Computed values

Compound  Space group  Case  Functional  Calculated VBM–CBM gap [eV]  measured
rutile HfO2  P42/mnm  +3.6% biaxial strain in the (001) plane, other dimensions held  TPSS  3.9  unstrained HfO2 (P21/c): band gap = 5.9 eV